Formula & Space group & Case & Theory & Remark & Result & expt. \\
\hline
Ti₃Co₂Si₃ & Cmcm, orthorhombic & +2.4% uniaxial deformation along [010] & SCAN & - & density of states within about 0.4 eV of the Fermi level 0.734 states/eV per atom & - \\
ScBi₃Ru₂O₉ & C2/m, monoclinic & at 15 gigapascals & DFT (PBEsol) & - & density of states within about 0.4 eV of the Fermi level 0.482 states/eV per atom; spin polarisation near the Fermi level -13.10 %; largest spin moment on one atom 0.349 μB & - \\
Pd₃Ni₃GeSi₅ & P4mm, tetragonal & -1.2% uniaxial deformation along [110] & DFT (PBEsol) & - & density of states within about 0.4 eV of the Fermi level 0.298 states/eV per atom; energy relative to the unstrained cell 1.536 meV/atom; uniaxial stress, positive in tension -3.082 GPa & - \\
Cr₂TiW₂N₅ & P-6m2, hexagonal & ordered P-6m2 structure with 10% unlike-atom pairs & DFT (r2SCAN) & - & density of states within about 0.4 eV of the Fermi level 0.483 states/eV per atom; spin polarisation near the Fermi level 63.81 %; largest spin moment on one atom 1.835 μB & - \\
WTiMo₂Te₈ & Imm2, orthorhombic & -1.2% uniaxial deformation along [010] & optPBE-vdW & - & density of states within about 0.4 eV of the Fermi level 0.431 states/eV per atom & - \\
MgCu₇S₅Se₃ & P3m1, trigonal & +1% equibiaxial strain in (0001) & hybrid DFT (HSE06) & - & density of states within about 0.4 eV of the Fermi level 0.613 states/eV per atom & - \\
La₁₂Pb₃Al & P4/mmm, tetragonal & - & SG4 & - & density of states within about 0.4 eV of the Fermi level 1.249 states/eV per atom & - \\
ZrTa₃Pt₂Ge₄ & P1, triclinic & - & DFT (r2SCAN) & - & density of states within about 0.4 eV of the Fermi level 0.349 states/eV per atom & - \\
VGa₂ & Fddd, orthorhombic & - & DFT (LDA) & - & density of states within about 0.4 eV of the Fermi level 0.776 states/eV per atom & - \\
TiPdGe & Pnma, orthorhombic & - & BEEF-vdW & doubtful: the average over energy may be far from the value at the Fermi level itself, and can even change the other way & density of states within about 0.4 eV of the Fermi level 0.501 states/eV per atom & - \\
CoPd₃ & Pmmn, orthorhombic & magnetic configuration: parallel & DFT (r2SCAN) & - & density of states within about 0.4 eV of the Fermi level 0.941 states/eV per atom; spin polarisation near the Fermi level -61.80 %; largest spin moment on one atom 2.373 μB & CoPd3 (alloy, Fm-3m): ordered moment 2 μB (for Co, neutron diffuse scattering) \\
Hf₃TiC₂S₂ & P-3m1, trigonal & - & TPSS & doubtful: the average over energy may be far from the value at the Fermi level itself, and can even change the other way & density of states within about 0.4 eV of the Fermi level 0.220 states/eV per atom & - \\
Ir₃Cd₇ & Im-3m, cubic & - & MVS & - & density of states within about 0.4 eV of the Fermi level 0.477 states/eV per atom & - \\
YScZnIn & P4/nmm, tetragonal & - & DFT (r2SCAN) & - & density of states within about 0.4 eV of the Fermi level 0.607 states/eV per atom; energy relative to the F-43m order -11.09 meV/atom & - \\
Y3Cu4Ge4 & Immm & +1.5% uniaxial strain along [001] & DFT (PBEsol) & doubtful: the average over energy may be far from the value at the Fermi level itself, and can even change the other way & density of states within about 0.4 eV of the Fermi level 0.234 states/eV per atom & - \\
Nb₅CoRu₅Pt & Imm2, orthorhombic & - & OFR2 & - & density of states within about 0.4 eV of the Fermi level 0.908 states/eV per atom & - \\
FeCoSi & Pnma, orthorhombic & -1.2% equibiaxial strain in (010) & hybrid DFT (HSE06) & - & density of states within about 0.4 eV of the Fermi level 0.332 states/eV per atom; spin polarisation near the Fermi level -37.25 %; largest spin moment on one atom 2.801 μB & - \\
Ce₂PdIn₈ & P4/mmm, tetragonal & at 4 gigapascals & vdW-DF2 & - & density of states within about 0.4 eV of the Fermi level 1.265 states/eV per atom; spin polarisation near the Fermi level 38.59 %; largest spin moment on one atom 0.605 μB & - \\
Nb₃Mn₅Co₃Zn & P3m1, trigonal & - & DFT (r2SCAN) & doubtful & density of states within about 0.4 eV of the Fermi level 0.978 states/eV per atom; spin polarisation near the Fermi level -13.43 %; largest spin moment on one atom 2.423 μB & - \\
Hf₄AlC₃ & P6₃/mmc, hexagonal & - & DFT (r2SCAN) & - & density of states within about 0.4 eV of the Fermi level 0.208 states/eV per atom & - \\
V₃Co₄Ge₂Si₂ & Immm, orthorhombic & - & DFT (PBEsol) & - & density of states within about 0.4 eV of the Fermi level 0.947 states/eV per atom; shear modulus (Hill average) 93.20 GPa; Young's modulus (Hill average) 243.6 GPa; Poisson's ratio (Hill average) 0.307; longitudinal speed of sound in a polycrystal 6.772 km/s; transverse speed of sound in a polycrystal 3.573 km/s & - \\
Pt₂NiCu₉ & Cmmm, orthorhombic & - & MS-PBEl & - & density of states within about 0.4 eV of the Fermi level 0.609 states/eV per atom & - \\
Ti2FeCo9 & P4/mmm & - & DFT (PBEsol) & - & density of states within about 0.4 eV of the Fermi level 1.292 states/eV per atom; spin polarisation near the Fermi level -30.69 %; shear modulus (Hill average) 101.2 GPa; Young's modulus (Hill average) 236.6 GPa; elastic constant C11 201.0 GPa; elastic constant C12 71.15 GPa & - \\
Al₆BSb₇ & R3m, rhombohedral & - & mBEEF & - & density of states within about 0.4 eV of the Fermi level 0.057 states/eV per atom & - \\